DFT results

PET-OMat-S (machine-learned potential) run on RuWPt₄Al₈ (C2/m, No. 12) finished: atomic volume = 16 Å³ per atom
DFT (PBEsol) run on BaPd₂Ge (P6₃/mmc, No. 194) finished: atomic volume = 23 Å³ per atom
PET-OMat-S (machine-learned potential) run on SrMnSb₂ (P4/nmm, No. 129) (remark: not the ground state) finished: atomic volume = 27 Å³ per atom
PET-OMat-S+D3(BJ) (machine-learned potential) run on PbZnSeTe (P3m1, No. 156) finished: atomic volume = 31 Å³ per atom
r2SCAN+D3(BJ) run on AtBr₂Cl (Cmc2₁, No. 36) (remark: doubtful: it relaxed to a cell whose proportions differ from the given one's by over 8%) finished: atomic volume = 34 Å³ per atom
DFT (PBEsol) run on Co₂Cu₂Ag₃Al (P4mm, No. 99) finished: atomic volume = 13 Å³ per atom
DFT (PBEsol) run on chalcopyrite ZnGeAs2 (I-42d) finished: atomic volume = 22 Å³ per atom; vs measured: volume 22.40 Å³/atom (diffraction)
DFT (PBEsol) run on Ca₃AuIn₃Ge₂ (P-62m, No. 189) finished: atomic volume = 23 Å³ per atom
r2SCAN meta-GGA run on V₅W₃ (Cmmm, No. 65) finished: atomic volume = 14 Å³ per atom
vdW-DF-C09 run on Bi₂PoSe₂ (R3m, No. 160) finished: atomic volume = 31 Å³ per atom
r2SCAN meta-GGA run on SrV2O6 (C2/m) finished: atomic volume = 13 Å³ per atom; vs measured: SrV2O6 (Pnma): volume 12.49 Å³/atom (diffraction)
HSE06 hybrid DFT run on Cs₂AgPbBr₅Cl (I4mm, No. 107) finished: atomic volume = 35 Å³ per atom
SOGGA run on LaPu2B6C3 (R-3m) (remark: not the ground state) finished: atomic volume = 11 Å³ per atom
r2SCAN meta-GGA run on Ti₂Cu₃NiAl₂ (Pn-3m, No. 224) finished: atomic volume = 13 Å³ per atom
rVV10 run on ZrSn2Se6 (P-31m) (remark: doubtful: it relaxed to a cell whose proportions differ from the given one's by over 8%) finished: atomic volume = 27 Å³ per atom
r2SCAN+D3(BJ) run on Ta₂NbSe₆H₃ (Cm, No. 8) finished: atomic volume = 17 Å³ per atom
PET-OMat-S+D3(BJ) (machine-learned potential) run on SiAsS (P-1, No. 2) finished: atomic volume = 23 Å³ per atom
PET-OMAD-S (machine-learned potential) run on Ba3Al2Sn2 (Immm) finished: atomic volume = 35 Å³ per atom; vs measured: volume 35.41 Å³/atom (diffraction)
r2SCAN meta-GGA run on MgSnP (R-3m, No. 166) finished: atomic volume = 26 Å³ per atom
HSE06 hybrid DFT run on BaSrZnSeO₆ (F-43m, No. 216) finished: atomic volume = 12 Å³ per atom
r2SCAN meta-GGA run on FeRuCo₆Ni₆ (Amm2, No. 38) finished: atomic volume = 11 Å³ per atom
r2SCAN meta-GGA run on Ta₂NbSe₁₂I (P-42₁c, No. 114) finished: atomic volume = 28 Å³ per atom
SevenNet-l3i5 (machine-learned potential) run on TiV₂NiSi₂ (R-3m, No. 166) finished: atomic volume = 16 Å³ per atom
MACE-MPA-0 (machine-learned potential) run on Y7Ir2Te2 (Imm2) finished: atomic volume = 27 Å³ per atom
DFT (PBEsol) run on Mn6GeGa (Amm2) finished: atomic volume = 12 Å³ per atom
r2SCAN+SOC run on HfZrAg₂ (Cmm2, No. 35) finished: atomic volume = 20 Å³ per atom
DFT (PBEsol) run on CaLaAgTe₃ (Cmcm, No. 63) finished: atomic volume = 30 Å³ per atom
r2SCAN meta-GGA run on NiCu2Al3 (P4/mmm) finished: atomic volume = 12 Å³ per atom
r2SCAN meta-GGA run on Hf4Cu11Ni (Cm) finished: atomic volume = 14 Å³ per atom
r2SCAN meta-GGA run on Sc₄ZrN₄ (I4/m, No. 87) finished: atomic volume = 13 Å³ per atom
DFT (PBEsol) run on Nb (P6₃/mmc, No. 194) finished: atomic volume = 18 Å³ per atom; vs measured: Nb (Im-3m): volume 18.56 Å³/atom (diffraction)
SevenNet-0 (machine-learned potential) run on LaNi₃PtGa₆ (Amm2, No. 38) finished: atomic volume = 16 Å³ per atom